Q: What does r²SCAN+rVV10 give for CsYbS2 [R-3m]?
A: The magnetization M is 0.0 μB per atom.

Q: What does r²SCAN+U give for Sr5BiNi2O10 [I4/mmm]?
A: The magnetization M is 0.1 μB per atom.

Q: What does r2SCAN give for Ba2GdNbO6 [I4/m]?
A: The magnetization M is 0.7 μB per atom.

Q: What does r²SCAN+U give for Sr3Ta2VO9 [P-3m1]?
A: The magnetization M is 0.0 μB per atom.

Task: estimate the r²SCAN+U result for CaCrP2O7 [P-1].
Answer: magnetization M 0.0 μB per atom

Task: estimate the r²SCAN+U result for Ag2CuFeO4 [P2/m].
Answer: magnetization M 0.0 μB per atom

Q: What does r²SCAN+U give for iron ludwigite (Fe3O2(BO3)) [Pbam]?
A: The magnetization M is 0.0 μB per atom.

Q: What does r²SCAN+U give for Sr3FeTiO7 [I4mm]?
A: The magnetization M is 0.3 μB per atom.

Q: What does r²SCAN+U give for Ba2Ni7F18 [P-1]?
A: The magnetization M is 0.1 μB per atom.

Task: estimate the r2SCAN result for MnThSe3 [Cmcm].
Answer: magnetization M 0.0 μB per atom

Q: What does r²SCAN+U give for Na3CrCl6 [P-31c]?
A: The magnetization M is 0.3 μB per atom.

Task: estimate the r²SCAN+U result for Tl2CeBr5 [Pnma].
Answer: magnetization M 0.1 μB per atom

Q: What does r²SCAN+U give for KFeF4 [Cmcm]?
A: The magnetization M is 0.0 μB per atom.

Q: What does r2SCAN give for BaRu3O9 [P21/m]?
A: The magnetization M is 0.0 μB per atom.

Q: What does r²SCAN+U give for ZnMnSn2O6 [R3]?
A: The magnetization M is 0.0 μB per atom.

Task: estimate the r2SCAN result for EuCuSb [P63/mmc].
Answer: magnetization M 2.3 μB per atom
Experiment gives it a saturation moment per atom of 2.067 μB (hexagonal ABC-type layered, single crystal, 2 K, magnetisation).